Calculated properties

TiMoCo3Ga3 (space group P-4m2, no. 115) by r2SCAN meta-GGA -> cell volume per atom 12.9 Å3/atom
Ti4MnCu3 (space group P4/mmm, no. 123) by DFT-LDA (remark: doubtful) -> cell volume per atom 13.2 Å3/atom
HfMnPtRh (space group F-43m, no. 216) by DFT (PBEsol) -> cell volume per atom 15.7 Å3/atom
C10H22 (space group P-1), at 2 GPa by PET-OMat-S+D3(BJ) (machine-learned potential) -> cell volume per atom 6.5 Å3/atom [observed: C10H22 (P-1) at ambient pressure: volume 7.93 Å³/atom (150 K, diffraction)]
Co3Ga (space group Fm-3m) by r2SCAN meta-GGA -> cell volume per atom 11.4 Å3/atom
C5H16N2O10P2 (space group P-1, no. 2), at a pressure of 1 GPa by optPBE-vdW (remark: doubtful: the cell isn't fully relaxed) -> cell volume per atom 8.5 Å3/atom [observed: C5H16N2O10P2 (P-1) at ambient pressure: volume 8.76 Å³/atom (193 K, diffraction)]
SrCu2PbSb2 (space group P-3m1, no. 164) by DFT-LDA -> cell volume per atom 23.8 Å3/atom
C10H16N4O4 (space group P21/c, no. 14), at a pressure of 2 GPa by rev-vdW-DF2 -> cell volume per atom 8.5 Å3/atom [observed: C10H16N4O4 (P21/c) at ambient pressure: volume 9.65 Å³/atom (diffraction)]
TlNO2 (space group P3121), -2.4% biaxial strain in the (0001) plane by MACE-MPA-0 (machine-learned potential) -> cell volume per atom 17.5 Å3/atom
Ti2Ni4AlGa (space group P4/mmm, no. 123) by PET-OMat-S (machine-learned potential) -> cell volume per atom 12.9 Å3/atom
Ce3Pt4Ge2Si2 (space group Immm), at 1.5 GPa by DFT (PBEsol) -> cell volume per atom 18.8 Å3/atom
ZrSn3S5Te3 (space group P3m1), at 1 GPa by rev-vdW-DF2 -> cell volume per atom 25.3 Å3/atom
Sr2Ca2SiGe (space group Imma, no. 74), (001) biaxial strain, ε = -3% by CHGNet 0.3.0+D3(BJ) (machine-learned potential) (remark: doubtful: it relaxed to a cell whose proportions differ from the given one's by over 8%) -> cell volume per atom 29.4 Å3/atom
Ba2Zn2Se3S (space group Pm, no. 6) by PET-OMat-S+D3(BJ) (machine-learned potential) -> cell volume per atom 33.9 Å3/atom
C6H6N2OS2 (space group P21, no. 4) by PBEsol+D3(BJ) -> cell volume per atom 10.6 Å3/atom [observed: volume 11.79 Å³/atom (203 K, diffraction)]
Cr3Fe (space group Pm-3n, no. 223) by HSEsol (remark: doubtful) -> cell volume per atom 10.5 Å3/atom
SrCd6Zn4 (space group P-6m2, no. 187) by vdW-DF-C09 -> cell volume per atom 20.3 Å3/atom
NbGeC2 (space group P3m1, no. 156), (0001) biaxial strain, ε = -2% by MACE-MPA-0 (machine-learned potential) -> cell volume per atom 12.8 Å3/atom
FeZn5 (space group Cmmm) by DFT (PBEsol) -> cell volume per atom 13.0 Å3/atom
W2Co3PtNi2 (space group Pmm2) by HSE06 hybrid DFT -> cell volume per atom 12.0 Å3/atom
CuGaOTe (space group P4/nmm) by DFT (PBEsol) -> cell volume per atom 16.3 Å3/atom
Ba2VO3H (space group Immm, no. 71), at a pressure of 3 GPa by HSE06 hybrid DFT -> cell volume per atom 14.4 Å3/atom
Pb2HgS3 (space group Immm, no. 71) by MACE-MPA-0 (machine-learned potential) -> cell volume per atom 25.2 Å3/atom
KYCl2Br2 (space group R3m, no. 160) by r2SCAN meta-GGA -> cell volume per atom 30.5 Å3/atom
Heusler MnCo2Ge, (001) biaxial strain, ε = +1.6% by BLYP -> cell volume per atom 12.5 Å3/atom
BaSrCo4P8 (space group P4/mmm, no. 123) by r2SCAN meta-GGA -> cell volume per atom 16.8 Å3/atom
Mg4GaIn5 (space group P4/mmm, no. 123) by r2SCAN meta-GGA -> cell volume per atom 22.5 Å3/atom
Hf4Ag3AuCu16 (space group P-43m, no. 215) by DFT (PBEsol) -> cell volume per atom 13.5 Å3/atom
Ti2FeCoNi2GaAl (space group Pmm2) by SevenNet-0 (machine-learned potential) -> cell volume per atom 12.5 Å3/atom
Fe5Ni6Al (space group Immm), +0.75% uniaxial strain along [001] by DFT (PBEsol) -> cell volume per atom 10.9 Å3/atom
Sc2Pd3Ag (space group P4mm, no. 99) by DFT (PBEsol) -> cell volume per atom 16.8 Å3/atom
Ti4CoAg3 (space group P4/mmm) by r2SCAN meta-GGA -> cell volume per atom 16.2 Å3/atom